At the AM05 level, HfCo<sub>3</sub>B in Pm-3m shows a density of states N(E) averaged over approximately E<sub>F</sub> ± 0.2 eV of 0.290 states/eV per atom.

At the LDA level, Rb<sub>3</sub>Ag<sub>2</sub>I<sub>5</sub> in Immm shows an average volume per atom of 34.4 Å^3/atom.

According to PBEsol, BaAu2P4 in Fddd (+2% biaxial strain in the (010) plane) (remark: without LO-TO splitting) has a highest optical phonon frequency at Γ of 441 1/cm.

According to optPBE-vdW, Rb2BiSbO4 in C2 (-1.5% uniaxial strain along [100]) has a strain energy per atom of 0.592 meV per atom and an applied uniaxial stress (σ > 0 for tension) of -0.534 GPa.

At the r2SCAN level, CdMgTe2 in P4/mmm shows a density of states N(E) averaged over approximately E<sub>F</sub> ± 0.2 eV of 0.275 states/eV per atom and an average Fermi velocity of 3.628 10⁵ m/s.

At the rev-vdW-DF2 level, lutetium in P6<sub>3</sub>/mmc (+1% biaxial strain in the (11-20) plane) shows an average volume per atom of 28.1 Å^3/atom. When unstrained Lu (P63/mmc) is measured, the volume is 29.50 Å³/atom (diffraction).

According to MACE-MPA-0 (machine-learned potential), TiTaCo2Si2 in Amm2 (remark: doubtful: it relaxed to a cell whose proportions differ from the given one's by over 8%) has a formation energy per atom of -0.42 eV atom⁻¹.

According to PBEsol, lithium phosphate in I-42m has an elastic constant C<sub>33</sub> of 107.3 GPa, an elastic constant C<sub>44</sub> of 63.03 GPa, a polycrystalline Poisson's ratio ν (Hill average) of 0.256, a v<sub>L</sub> (polycrystal) of 7.335 km s⁻¹, an aggregate shear-wave velocity V<sub>S</sub> of 4.202 km s⁻¹ and a Debye temperature derived from elastic moduli of 653.4 K.

According to HSE06, La<sub>4</sub>SeS<sub>3</sub>Cl<sub>4</sub> in Pm has a calculated energy gap of 2.48 eV.

At the HSE06 level, Ba<sub>2</sub>MgAgAu<sub>4</sub>Zn<sub>4</sub> in C2/m shows a density of states N(E) averaged over approximately E<sub>F</sub> ± 0.4 eV of 0.369 states/eV per atom.

According to SevenNet-l3i5 (machine-learned potential), CdIn<sub>2</sub>GeSbAs<sub>3</sub> in Cm (+1.5% uniaxial strain along [010], other dimensions held) (remark: without LO-TO splitting) has a highest optical phonon frequency at Γ of 218 1/cm.

According to PBEsol, InGa<sub>2</sub>BAs<sub>3</sub>P in Cm has a formation energy per atom of -0.08 eV atom⁻¹.

According to r2SCAN+rVV10, Zr2N2Te in P63/mmc (+2% biaxial strain in the (0001) plane, other dimensions held) has a density of states N(E) averaged over approximately E<sub>F</sub> ± 0.2 eV of 0.085 states/eV per atom, a strain energy per atom of 14.11 meV per atom and a mean biaxial stress (tension positive) of 6.433 GPa.

At the PBEsol level, ordered In<sub>0.2</sub>Al<sub>0.8</sub>P<sub>0.6</sub>As<sub>0.4</sub> in I-4m2 shows a calculated minimum vertical band gap of 1.138 eV.

According to r2SCAN+rVV10, Mg2CdIr9 in Imm2 (remark: doubtful: it includes the strain energy of another functional's geometry) has an excess enthalpy over a mechanical mixture of Imm2 MgIr<sub>3</sub> and Imm2 CdIr<sub>3</sub> of -4.799 meV per atom.

At the PBEsol level, foordite tin niobate (-4.5% biaxial strain in the (001) plane) shows a strain energy per atom of 37.59 meV per atom and a mean biaxial stress (tension positive) of -10.85 GPa.